DFT results

- trigonal TiCo2As2 (P-3m1), under uniaxial strain of +1.5% in the [1-100] direction, other dimensions fixed: DFT-PBEsol calculated band gap E_g 0.00 eV
- tetragonal CoIn3 (P42/mnm), +2.25% uniaxial deformation along [110]: DFT-r2SCAN (remark: doubtful: the average over energy may be far from the value at the Fermi level itself, and can even change the other way) electronic density of states near the Fermi level (within about 0.4 eV) 0.422 states/eV per atom
- tetragonal Ta4OsFe3 (P4/mmm): DFT-HSE06 total magnetic moment per atom 0.61 μB per atom
- orthorhombic CsMg2Cu2As3 (Pmmm): MACE-MPA-0 (machine-learned potential) mean atomic volume 24.7 Å³/atom
- tetragonal SnPtS4 (P-4m2), +3% uniaxial deformation along [001]: MACE-MPA-0 (machine-learned potential) mean atomic volume 22.7 Å³/atom
- orthorhombic CdS (Cmcm): r²SCAN+rVV10 mean atomic volume 21.6 Å³/atom; vs expt.: CdS (F-43m): volume 24.81 Å³/atom (diffraction)
- tetragonal PbCdSn2Se4 (I4/mmm): SCAN+rVV10 (remark: doubtful: it includes the strain energy of another functional's geometry) ΔE_f -0.46 eV atom⁻¹
- Rh4NiAl5 (P4/mmm): PET-OMat-S (machine-learned potential) isotropic shear modulus μ (Hill approximation) 84.89 GPa, aggregate Young's modulus Y (VRH) 220.5 GPa, elastic stiffness coefficient c11 266.5 GPa, elastic stiffness coefficient c12 132.2 GPa, elastic stiffness coefficient c13 148.1 GPa, elastic stiffness coefficient c33 252.4 GPa
- cubic Cu7Cd (Fm-3m), +0.75% uniaxial deformation along [001]: DFT-r2SCAN calculated band gap E_g 0.00 eV
- CsGdTe2 (P63/mmc): DFT-r2SCAN ΔE_f -1.64 eV atom⁻¹
- monoclinic InBiSb2S3Te3 (Cm), Cm configuration, 100% heteroatomic pairs: PBE0 (remark: doubtful: it includes the strain energy of another functional's geometry) ΔE vs. Pm order -9.448 meV/atom
- rhombohedral Ga3Al2PSb4 (R3m), under uniaxial strain of -3.6% in the [11-20] direction, other dimensions fixed: DFT-r2SCAN electronic density of states near the Fermi level (within about 0.2 eV) 0.017 states/eV per atom, E_strain 12.62 meV/atom, axial stress under uniaxial loading (tensile positive) -4.206 GPa
- orthorhombic Ag2CuAsSe4 (Fmm2): DFT-PBEsol mass per unit volume 5.856 g/cm3, mean nearest-neighbour (NN) spacing 2.441 Å
- C40 CrSi2, -1% uniaxial deformation along [0001]: DFT-r2SCAN a 4.376 Å, unit-cell edge length c 6.253 Å, mass per unit volume 5.196 g/cm3, mean nearest-neighbour (NN) spacing 2.436 Å, shortest Cr nearest-neighbour distance 2.438 Å, maximum first-shell Cr–neighbour separation r_max 2.530 Å; vs expt.: unstrained CrSi2 (C40, P6222): density 4910 kg/m³; unstrained CrSi2 (P6222): a = 4.43, c = 6.363 Å (polycrystal, 97% dense, powder XRD)
- Al3B2Sb3As2 (R3m): PET-MAD-S 1.6 (machine-learned potential) lowest zone-center optical phonon frequency (negative if imaginary) 42.02 cm^-1
- tetragonal CaTiO3 (I4/mcm), -4.5% (001) biaxial strain: rigid-ion Morse (force field) E_strain 45.86 meV/atom, mean in-plane stress σ_∥ (positive = tensile) -15.62 GPa
- trigonal K2AgF3 (P-3m1): DFT-PBEsol (remark: doubtful) harmonic mean of the directional hole effective masses 8.273 mₑ
- tetragonal MgCo2Pb (P4/mmm): DFT-r2SCAN calculated band gap E_g 0.00 eV
- monoclinic Ag3CoCu6Al2 (Cm), lattice fixed to that of Ru3CoCu6Al2: DFT-HSE06 total magnetic moment per atom 0.17 μB per atom
- C3Cl3N3 (C2/c), at 2 GPa: r²SCAN+D3(BJ) calculated band gap E_g 3.85 eV
- tetragonal LaRhPdSbAs (P4/nmm), -4.5% (001) biaxial strain: DFT-r2SCAN a 4.318 Å, unit-cell edge length c 10.68 Å, mass per unit volume 9.087 g/cm3, mean nearest-neighbour (NN) spacing 2.693 Å, shortest As nearest-neighbour distance 2.448 Å, maximum first-shell As–neighbour separation r_max 2.448 Å
- orthorhombic RbAsS3 (Immm), lattice fixed to that of CsAsS3: M06-SX (remark: doubtful) m_e* 1.70 mₑ
- triclinic C26H26S2 (P-1), at 2 gigapascals: DD-r²SCANH calculated band gap E_g 3.71 eV
- Ti2ZnGa (P4/mmm), +2.4% biaxial strain in the (001) plane: rSCAN electronic density of states near the Fermi level (within about 0.2 eV) 0.807 states/eV per atom, Fermi-surface average of v_F 2.621 10⁵ m/s, E_strain 5.130 meV/atom, mean in-plane stress σ_∥ (positive = tensile) 2.411 GPa